NbS$_{2}$, 2D sheet; DFT (r2SCAN) (remark: without LO-TO splitting); top optical phonon 387 cm⁻¹
Ti$_{3}$VO$_{8}$ (space group C2/m, no. 12); SCAN; largest spin moment on one atom 0.934 μB
B4P2AsSb (space group Pmm2); DFT (r2SCAN); lowest optical phonon at the zone centre (negative if imaginary) 141.9 cm⁻¹
TiNbCuRuAl$_{4}$ (space group P$\bar{4}$m2, no. 115), +1.5% uniaxial strain along [100]; DFT (PBE); volume 15 Å³ per atom
CdInAlO$_{4}$ (space group Imma, no. 74), +1.5% biaxial strain in the (001) plane; optB86b-vdW; mean electron mass 0.21 electron masses
Ba$_{3}$VP$_{3}$ (space group P2$_{1}$/c, no. 14); DFT (PBE); lattice constant a 8.620 Å; lattice constant b 12.33 Å; lattice constant c 8.522 Å; β of the conventional cell 113.9 °
W$_{3}$S$_{4}$Se$_{2}$, 2D sheet; DFT (PBE) (remark: doubtful); mean electron mass 0.34 electron masses
ZrMoN$_{2}$ (space group P$\bar{6}$m2, no. 187), -1% biaxial strain in the (10-10) plane; r2SCAN+rVV10; density of states within about 0.2 eV of the Fermi level 0.394 states/eV per atom
NaSnFBr$_{2}$ (space group P4/mmm, no. 123); DFT (PBEsol); volume 30 Å³ per atom
NiCl2 (space group P42nm); DFT (PBE); largest spin moment on one atom 1.270 μB [expt.: NiCl2 (R-3m): ordered moment 2.11 μB (for Ni)]
MoSeTe, sheet; PET-MAD-S 1.6 (machine-learned potential); energy of formation -0.5 eV per atom
rock-salt CdSe; PBE+D3; Poisson's ratio (Hill average) 0.292; longitudinal speed of sound in a polycrystal 4.069 km/s; transverse speed of sound in a polycrystal 2.205 km/s; elastic Debye temperature 257.5 K [expt.: CdSe (P63mc): Poisson's ratio 0.37, longitudinal speed of sound 3.57 km/s (single crystal, low temperature, resonant Brillouin scattering), transverse speed of sound 1.622 km/s (polycrystal, 295 K, ultrasonic pulse-echo), Debye temperature 181 K]
GeGa$_{3}$SbS$_{7}$ (space group P3m1, no. 156); rVV10; energy of formation -0.5 eV per atom
Ba$_{2}$IrO$_{4}$ (space group I4/mmm, no. 139), -1.5% uniaxial strain along [100]; DFT (LDA); lattice constant c 13.09 Å; density 8.712 g/cm³; mean distance to the nearest neighbour 2.164 Å; shortest distance from Ir to its first shell of neighbours 1.944 Å; longest distance from Ir to its first shell of neighbours 2.035 Å; mean transverse strain 0.506 % [expt.: unstrained Ba2IrO4 (K2NiF4-type layered perovskite, tetragonal, I4/mmm): a = 4.03, c = 13.333 Å]
W$_{2}$Se$_{3}$S, 2D sheet, +4.8% biaxial strain in its plane; GFN1-xTB (tight binding); mean electron mass 0.40 electron masses
Ge$_{2}$Sc$_{2}$SeTe$_{4}$ (space group Cm, no. 8); DFT (PBEsol); bulk modulus 44 GPa